Simulation summary

SOGGA11 run on SrInBi₂ [C2/m, #12] finished: computed band-gap energy = 0.00 eV
r²SCAN run on K2MgGeSe4 [I-42m], +1.2% biaxial strain in the (110) plane finished: out-of-plane strain normal to (110) = -0.804 %
PBEsol run on aluminum niobate [F-43m, #216] finished: lowest Γ-point phonon frequency excluding acoustic modes (imaginary reported as negative) = 49.61 cm⁻¹, relative permittivity εr (electronic contribution, averaged over directions) = 2.314, long-wavelength index of refraction (isotropic average) = 1.521, Δn (ne − no) = 0.000
MACE-MPA-0 (machine-learned potential) run on TiCuAl₄ [P4/mmm, #123] finished: bulk modulus B = 90 GPa
PET-MAD-S 1.6 (machine-learned potential) run on MgCdZnO3 [P3m1] (remark: without LO-TO splitting) finished: highest Γ-point phonon frequency = 599 cm⁻¹
r2SCAN+rVV10 run on ScInZnSe₃ [Cmcm, #63], +2% biaxial strain in the (010) plane, other dimensions held finished: E_strained − E_unstrained = 6.163 meV/atom, direction-averaged in-plane stress σip (positive for tension) = 1.963 GPa
HISS run on FeIr₇ [Fm-3m, #225], at 20 GPa (remark: not the ground state) finished: net magnetization = 0.61 μB per atom
PET-OMat-S (machine-learned potential) run on wolframite-type indium tantalate (remark: without LO-TO splitting) finished: highest Γ-point phonon frequency = 781 cm⁻¹; vs observed: highest zone-centre phonon = 829 cm⁻¹ (powder, Raman scattering)
SevenNet-0 (machine-learned potential) run on Ag₈SeF₆ [R-3, #148] finished: formation energy from the elements = -0.82 eV per atom
TASK run on Cd5ZnSe3Te3 [P3m1] finished: average electron effective mass = 0.15 m₀
SCAN+rVV10 run on FrInO₂ [I-42d, #122], +1% uniaxial strain along [100] finished: cell volume per atom = 21.4 Å^3/atom
r²SCAN run on Rb₂TlNO₄ [Imm2, #44] finished: crystallographic density Dx = 5.347 g/cm^3, average nearest-neighbor distance = 1.887 Å, a-axis lattice constant = 5.694 Å, b = 8.217 Å, c lattice constant = 6.018 Å, ⟨dNN⟩ (N site, 4-fold coordination) = 1.391 Å
PBEsol run on Cu₂AlInSeSTe₂ [P1, #1] finished: bulk modulus B = 62 GPa
HSE06 run on CsCaP [P4/nmm, #129], +0.5% biaxial strain in the (001) plane finished: computed band-gap energy = 2.37 eV
PBEsol run on Sr₂Ni₄Si₃Ge [Amm2, #38] finished: bulk modulus B = 86 GPa
PBEsol run on MoPt8 [I4/mmm] finished: elastic stiffness coefficient c33 = 392.4 GPa, elastic stiffness coefficient c44 = 121.2 GPa, Voigt-Reuss-Hill Poisson ratio ν_VRH = 0.349, aggregate compressional wave velocity VP = 4.543 km s⁻¹, polycrystalline shear wave velocity = 2.186 km s⁻¹, θD^el = 296.7 K